formula, symmetry, theory, remark, calculated band gap [eV], experimental value
NaTl4Np3O12, Im-3m, hybrid DFT (HSE06), -, 0.00, -
Sr6P2NBr3, C2/m, hybrid DFT (HSE06), -, 2.35, -
Rb2CuVCl6, P-3m1, hybrid DFT (HSE06), -, 1.64, -
Li2In2Te3S, C2, hybrid DFT (HSE06), -, 2.28, -
K3La2DyTe6, C2/m, hybrid DFT (HSE06), 4f levels left out, 2.11, -
La2FeSi, R3m, hybrid DFT (HSE06), -, 0.00, -
Y4ZnSe2S, P2/m, DFT (r2SCAN), -, 0.00, -
BiIn3Te2, I4/mmm, hybrid DFT (HSE06), -, 0.00, -
Cu3Bi, Pm-3m, DFT (r2SCAN), -, 0.00, -
RhPt2Sn4, R-3m, DFT (r2SCAN), -, 0.00, -
K2Cu4Am4S9, C2/m, DFT (r2SCAN), -, 0.00, -
BaCaBiI, R-3m, hybrid DFT (HSE06), -, 2.31, -
CaLaMo2O8, I-4, hybrid DFT (HSE06), -, 1.37, -
BaAg2(CO3)2, P-3, hybrid DFT (HSE06), -, 4.09, -
Ce5ON4, Immm, hybrid DFT (HSE06), -, 0.00, -
RaSr2Mn2Si4O14, C2, hybrid DFT (HSE06), -, 3.52, -
La2Te5, Cmcm, hybrid DFT (HSE06), -, 0.00, -
Rb2PbBr6, Fm-3m, hybrid DFT (HSE06), -, 0.99, -
Ba4PSe2Br, P2/m, hybrid DFT (HSE06), -, 1.18, -
CsIn5S8, C2/m, GW (G₀W₀@r2SCAN), -, 2.51, -
Ca4SbI5, C2/m, hybrid DFT (HSE06), -, 2.17, -
HgWCl6, C2/m, r2SCAN+U+rVV10, -, 1.43, -
C16H20Cl2N4O4, C2, hybrid DFT (HSE06), -, 4.51, -
Sr2CrO4, P21/c, hybrid DFT (HSE06), -, 3.62, "Sr2CrO4 (I4/mmm): band gap 0.3 eV (film, in-plane optical conductivity)"